Within revPBE+D3, chromium germanium carbide MAX phase (remark: in its own antiferromagnetic order) is found to have a magnetic moment per atom of 0.00 μB/atom.

Within RPBE, B20 iron germanide [P213] is found to have a magnetic moment per atom of 0.55 μB/atom. Experiment gives it a saturation moment per atom of 0.5 μB (cubic B20).

B2 YIr [Pm-3m] was studied in LDA, where its magnetic moment per atom equals 0.00 μB/atom.

Within LDA, D03 Fe3Ga is found to have a magnetic moment per atom of 1.39 μB/atom.

Na7Co2O6 [C2/c] was studied in r2SCAN0, where its magnetic moment per atom equals 0.07 μB/atom.

Within BEEF-vdW, Zr2Ga [I4/mcm] is found to have a magnetic moment per atom of 0.00 μB/atom.

TiBr2 [P-3m1] was studied in vdW-DF3-opt2 (remark: in its own antiferromagnetic order), where its magnetic moment per atom equals 0.00 μB/atom.

A15 Ti3Ir was studied in HSE06, where its magnetic moment per atom equals 0.32 μB/atom.

A15 V3Sn was studied in BLYP, where its magnetic moment per atom equals 0.00 μB/atom.

Within HSE06, rock-salt uranium monoxide is found to have a magnetic moment per atom of 1.07 μB/atom.

mullite-type BiMn2O5 was studied in rev-vdW-DF2 (remark: in its own antiferromagnetic order), where its magnetic moment per atom equals 0.00 μB/atom.

Within B3LYP, Mn2Al3Si3O11(OH)3 [P21/m] (remark: in its own antiferromagnetic order) is found to have a magnetic moment per atom of 0.00 μB/atom.

Heusler Rh2MnGe [Fm-3m] was studied in rVV10 (remark: in its own antiferromagnetic order), where its magnetic moment per atom equals 0.00 μB/atom. Measurements on it find a saturation moment per atom of 1.07 μB (L2_1).

Cu2O(SO4) [C2/m] was studied in HSEsol (remark: in its own antiferromagnetic order), where its magnetic moment per atom equals 0.00 μB/atom. When CuS0.5O2.5 (alloy, C2/m) is measured, the saturation moment per atom is 0.0575 μB (along b, 1.5 K, neutron diffraction).

Within HSE06, CeRhAs [Pnma] is found to have a magnetic moment per atom of 0.01 μB/atom.

cadmium chromium selenide spinel was studied in vdW-DF-cx, where its magnetic moment per atom equals 0.86 μB/atom. Measurements on it find a net moment of 0.857 μB/atom (at a low temperature, by SQUID magnetometry, on a polycrystal).